Computed values

Q: What does a thermal average over PBEsol's bands (fitted to HSE06's, with spin-orbit coupling) give for AgMg2InTe4 in I-42m?
A: The HSE06 conductivity effective mass of electrons is 0.172 m₀.

Task: estimate the HSE result for Er5CuS4 in I4/m (remark: 4f levels left out).
Answer: theoretical E_g 0.00 eV

Task: estimate the r²SCAN result for BaCu2SnSe4 in Ama2.
Answer: mass per unit volume 5.43 g/cm3, energy above the lowest-energy combination of other phases -1 meV atom⁻¹ and cohesive energy of the solid 3.78 eV per atom
Experimentally, it has a density of 5.501 g/cm³ (orthorhombic, X-ray density).

Task: estimate the Boltzmann equation in r2SCAN result for Zr3TiO8 in P-43m.
Answer: proportion of κ_L due to wave-like phonon tunnelling at 300 K (Boltzmann equation, r2SCAN) 15.17 %, ratio of maximum to minimum directional lattice thermal conductivity at 300 K from the Boltzmann transport equation with the r2SCAN functional 1.00, κ_lat along the lowest-conductivity axis (T = 300 K, BTE, r²SCAN) 4.95 W/m-K, mean relative phonon linewidth at 300 K (BTE, r2SCAN) 3.32 %, Tr(κ_L)/3 at 300 K from DFT (r2SCAN) and the Boltzmann transport equation 4.95 W/m-K and isotropically averaged lattice contribution to the thermal conductivity for a crystallite size of 20 nm at 300 K (DFT, r2SCAN) 3.27 W/m-K

Q: What does r²SCAN give for MgNi4Pt (100) in F-43m?
A: The surface energy γ is 1.91 J/m2.

Task: estimate the r²SCAN result for Zn2Ge3O8 in C2/m.
Answer: magnetic moment 0.00 Bohr magnetons per atom

Task: estimate the r²SCAN result for tetradymite-type Sb2Te2Se in R-3m.
Answer: theoretical Kane parameter E_p for the transition across the lowest direct bandgap 0.93 eV

Task: estimate the r²SCAN result for Mn4RhS8 in C2/m.
Answer: mean atomic volume 17.5 A^3/atom

Task: estimate the HSE result for double perovskite barium lutetium tantalate.
Answer: formation energy -3.29 eV per atom

Q: What does HSE give for Sc2UO6 in P42/mnm?
A: The theoretical minimum direct band gap is 3.86 eV.

Q: What does r²SCAN give for ZnInPS in R3m?
A: The lattice thermal conductivity along the most conductive direction at 300 K (BTE, r2SCAN) is 15.05 W/m-K and the r2SCAN isotope effect P = (κ_pure − κ_nat)/κ_nat on the lattice thermal conductivity at 300 K is 1.53 %.

Task: estimate the DD-r2SCANH with spin-orbit coupling result for Ga2SiS in I-42d.
Answer: theoretical E_g 2.13 eV

Task: estimate the G0W0@r2SCAN result for trizirconium tetranitride (Zr3N4) in Pnma.
Answer: fast impact-ionisation onset E_onset (electrons, G0W0) 6.25 eV, one-shot GW band gap adopted for the impact-ionization rate calculation 1.96 eV, hole energy at the onset of rapid impact ionization from G₀W₀ 4.6 eV and electron lifetime τ(E_c + 15 eV) from G_0W_0 0.61 fs
As measured, it has a band gap of 1.8 eV (optical absorption).

Task: estimate the r²SCAN result for Li3Mg4Ni (110) in P4/mmm (no spin).
Answer: surface energy γ 0.77 J/m2

Q: What does r2SCAN, harmonic give for Cu2ScTe3 in C2/m?
A: The max. phonon freq. (r2SCAN) is 245 1/cm, the r2SCAN minimum phonon frequency ω_min over cell-doubling modes (< 0 if imaginary) is 21 1/cm, the upper bound over lower bound of the lowest forbidden phonon frequency range (DFT-r2SCAN, 1 if there is none) is 1, the 1D u_rms(Cu) at 0 K (r2SCAN) is 0.0501 angstrom, the Cu phonon band center from r2SCAN is 130 1/cm and the average force constant of the Cu atoms from the r2SCAN meta-GGA is 72 N/m.

Q: What does r2SCAN+rVV10 give for NaSb3O4Cl2 in Amm2?
A: The shear modulus μ is 32 GPa and the elastic modulus (E) is 81 GPa.

Task: estimate the HSE result for Sr2Ga2O5 in Pbca.
Answer: optical dielectric constant 3.19, frequency of the lowest-lying optic mode at the zone centre 63 1/cm and wavenumber of the highest vibrational mode at the Brillouin zone center with TO–LO splitting 764 1/cm

Q: What does HSE give for ZnInAsSe in R3m?
A: The theoretical minimum direct band gap is 0.95 eV, the mass per unit volume is 5.32 g/cm3 and the energy above the lowest-energy combination of other phases is 46 meV atom⁻¹.

Q: What does r²SCAN give for Ta2GeC (10-10) in P63/mmc?
A: The surface energy γ is 1.99 J/m2.

Task: estimate the r2SCAN with independent particles and HSE06's gap, at 589 nm result for CaSiP2 in I-42d.
Answer: birefringence Δn at 589 nm for a photon energy below the direct gap 0.204 and refractive index at 589 nm (for photon energies below the direct gap) 3.24

Q: What does r2SCAN+rVV10 give for BaCdAsF in P4/nmm?
A: The mean atomic volume is 23.0 A^3/atom.

Q: What does r²SCAN give for Cu3Ag2 in I4/mmm?
A: The shear modulus μ is 34 GPa and the elastic modulus (E) is 93 GPa.

Q: What does GGA-PBEsol give for Ti4GeN3 in P63/mmc?
A: The mean atomic volume is 10.9 A^3/atom.

Task: estimate the r²SCAN result for MgZn4Te5 in I-4 (temperature: 300).
Answer: lattice thermal conductivity along the most conductive direction at 300 K (BTE, r2SCAN) 14.02 W/m-K, direction-averaged phonon thermal conductivity of the isotopically pure crystal at 300 K from the Boltzmann transport equation with r2SCAN 14.19 W/m-K, four-phonon contribution to the total scattering rate of heat-carrying phonons at 300 K (BTE, r2SCAN) 18.8 %, Λ at κ_cum/κ_L = 0.5 (r2SCAN phonon BTE, 300 K) 499.9 nm, lattice thermal conductivity along the a axis at 300 K from the Boltzmann transport equation with r2SCAN 14.02 W/m-K and phonon thermal conductivity along b at 300 K from r²SCAN Boltzmann transport calculations 14.02 W/m-K